First-principles data

| compound | space group | case | method | remark | result | expt. |
|---|---|---|---|---|---|---|
| PtPdS4 | - | ultrathin sheet, biaxial in-plane strain ε = -3% | PBEsol | - | ionization potential 6.17 eV | - |
| Na2VO3 | Pnma, #62 | - | PBE+U | - | lattice parameter a 5.380 Å; lattice constant b 9.365 Å; lattice parameter c 6.123 Å | - |
| GeSi3 | P3m1, #156 | - | PBE | - | lattice parameter a 3.903 Å; lattice parameter c 6.446 Å; ρ_calc 3.063 g/cm^3; average nearest-neighbor distance ⟨dNN⟩ 2.389 Å; minimum distance from Ge to its nearest neighbors 2.407 Å; longest Ge–X distance (X = first-shell neighbor) 2.442 Å | - |
| MgAg2SnS4 | I-4, #82 | - | PET-OMAD-S (machine-learned potential) | without LO-TO splitting | highest optical phonon frequency at Γ 342 1/cm | - |
| YSc2In2N5 | R3m, #160 | +2.4% (0001) biaxial strain | LDA | - | CBM effective mass 0.38 m_0 | - |
| MnFeNi6 | P4/mmm, #123 | under uniaxial strain of +3% in the [001] direction | LDA | - | mean strain normal to the load axis -1.006 % | - |
| Ti3W3Al2C4 | P3m1, #156 | - | MACE-MPA-0 (machine-learned potential) | - | GH 130.8 GPa; isotropic Young's modulus in the Voigt–Reuss–Hill (VRH) scheme 331.1 GPa; second-order elastic constant C11 419.4 GPa; second-order elastic constant C12 159.8 GPa; second-order elastic constant C13 157.8 GPa; second-order elastic constant C33 339.2 GPa | - |
| Cd2ZnS3 | I-4m2, #119 | - | LDA | - | atomic volume 21.9 Å3/atom | - |
| Ga3PAs2 | Cm, #8 | ordered variant in Imm2 | r2SCAN | - | computed band gap 1.36 eV | - |
| CdHgAsF | R3m, #160 | - | PET-MAD-S 1.6 (machine-learned potential) | - | ΔHf -0.63 eV atom⁻¹ | - |
| AuFeOTe | Cmme | -2.25% biaxial strain in the (001) plane | PBE | - | longest Te–X distance (X = first-shell neighbor) 2.897 Å; out-of-plane strain normal to (001) 1.274 % | - |
| thiospinel CuTi2S4 | Fd-3m, #227 | +2% (001) biaxial strain | PBE | - | atomic volume 18.3 Å3/atom | unstrained CuTi2S4 (Fd-3m): volume 17.89 Å³/atom (293 K, diffraction) |